| compound | symmetry | case | method | remark | result | observed |
|---|---|---|---|---|---|---|
| KSbSe₂ | P2/c | -4.5% (100) biaxial strain, out-of-plane dimension fixed | PBE | - | lowest optical-branch frequency at the BZ center (negative for an imaginary mode) 22.01 1/cm | - |
| BeCaO₂ | I4̄2d | - | MACE-MPA-0 (machine-learned potential) | - | elastic stiffness coefficient c11 270.2 GPa; elastic stiffness coefficient c12 84.49 GPa; elastic stiffness coefficient c13 88.96 GPa; elastic stiffness coefficient c33 99.70 GPa; elastic stiffness coefficient c44 71.31 GPa | - |
| LuTaO4 | P-4m2 | at 4.5 GPa | PET-OMat-S (machine-learned potential) | - | volume per atom 11.0 A^3/atom | LuTaO4 (P2/c) at ambient pressure: volume = 11.92 Å³/atom (diffraction) |
| Ga₂Al₂AsSb₃ | R3m | -2.25% uniaxial deformation along [0001] | r2SCAN | without LO-TO splitting | highest phonon wavenumber at q = 0 (without LO–TO splitting) 344 1/cm | - |